Calculated properties

[PBEsol] AgCuAl [C2/m]: volume = 14.3 Å³/atom
[PBEsol] trigonal AsGaInN [P3m1, no. 156]: density = 6.023 g/cm³, mean distance to the nearest neighbour = 2.181 Å, lattice constant a = 3.744 Å, lattice constant c = 18.64 Å, mean distance from the N site to its 4 nearest neighbours = 2.172 Å
[PBE0@PBE] Sn4S5Se3 [Cm], -1% biaxial strain in the (001) plane: calculated band gap = 1.88 eV; vs observed: unstrained SnS1.25Se0.75 (alloy, P-3m1): optical gap 1.71 eV (300 K, piezoreflectance)
[rVV10] tetragonal ordered PbS₀.₅Se₀.₅ [P4/nmm, no. 129]: density = 7.541 g/cm³, mean distance to the nearest neighbour = 3.021 Å, lattice constant a = 4.337 Å, lattice constant c = 12.30 Å, mean distance from the Pb site to its 3 nearest neighbours = 3.049 Å
[PBEsol] ZrSi5N8 [Pm]: volume = 11.5 Å³/atom
[r²SCAN] MoVS4, sheet: work function = 6.06 eV
[r²SCAN] monoclinic N₈Si₃Zr₃ [C2, no. 5]: mean electron effective mass = 0.72 m_e
[LDA] rhombohedral La₂O₆PbSn [R3̄, no. 148]: hole mass (harmonic mean over directions) = 1.732 m_e, shear modulus (Hill average) = 41.84 GPa, Young's modulus (Hill average) = 110.1 GPa, elastic constant C11 = 217.3 GPa, elastic constant C12 = 113.6 GPa
[PBEsol] triclinic Li₄O₄Sn [P1̄, no. 2] (remark: doubtful): hole mass (harmonic mean over directions) = 2.108 m_e
[LDA] orthorhombic Si₄TaTi [Amm2, no. 38], biaxial ε∥ = -0.75%, (001) plane: volume = 13.9 Å³/atom
[LDA] MnTe [P63/mmc], +2% uniaxial strain along [11-20], other dimensions held (remark: not the ground state): net magnetic moment = 1.76 μB/atom
[PBE] trigonal ordered Mg₀.₅Zn₀.₅O [P3m1, no. 156], biaxial ε∥ = +2.4%, (0001) plane: calculated band gap = 1.59 eV; vs observed: Mg0.5Zn0.5O (alloy): band gap 4.5 eV (film, metastable solid solution)
[HSE06] Al2PAs [P-4m2], on the lattice of Ga2PAs: calculated smallest direct gap = 2.115 eV
[LDA] orthorhombic CuSn₄ [Ccce, no. 68], biaxial ε∥ = -1%, (001) plane: energy relative to the unstrained cell = 2.190 meV/atom, mean in-plane stress, positive in tension = -1.274 GPa
[PBEsol] NiPdSi2 [P21]: formation energy = -0.44 eV/atom
[HSE06@PBE] Bi₃SbTe₆, freestanding sheet: ionization energy = 5.43 eV
[SevenNet-0 (machine-learned potential)] Ag2Cu2Al [I4mm]: volume = 15.0 Å³/atom
[rVV10] trigonal ordered WSe₀.₅Te₁.₅ [P3̄m1, no. 164]: mean electron effective mass = 0.54 m_e
[PET-MAD-S 1.6 (machine-learned potential)] rock-salt lithium chloride [Fm3̄m, no. 225], biaxial ε∥ = -1%, (001) plane (remark: without LO-TO splitting): highest zone-center phonon frequency = 212 cm-1; vs observed: LiCl (Fm-3m): highest zone-centre phonon 201 cm⁻¹ (film, far-infrared transmission)
[PBE] BaNCOCl [P21/m]: bulk modulus = 29 GPa
[HSE06@PBE] trigonal CdHgS₄Zn₂ [P3m1, no. 156], (0001) biaxial strain, ε∥ = +3%, ε⊥ = 0: calculated band gap = 1.57 eV
[PBEsol] GeTe, sheet: electron affinity = 3.46 eV
[r2SCAN+rVV10] orthorhombic MoS₈Sn₂W [Pmm2, no. 25], biaxial ε∥ = -1.5%, (100) plane: density of states within about 0.4 eV of the Fermi level = 0.313 states/eV per atom
[SevenNet-l3i5 (machine-learned potential)] W2MoO9 [P-3m1], +3% uniaxial strain along [0001]: energy relative to the unstrained cell = 6.497 meV/atom, uniaxial stress, positive in tension = 4.956 GPa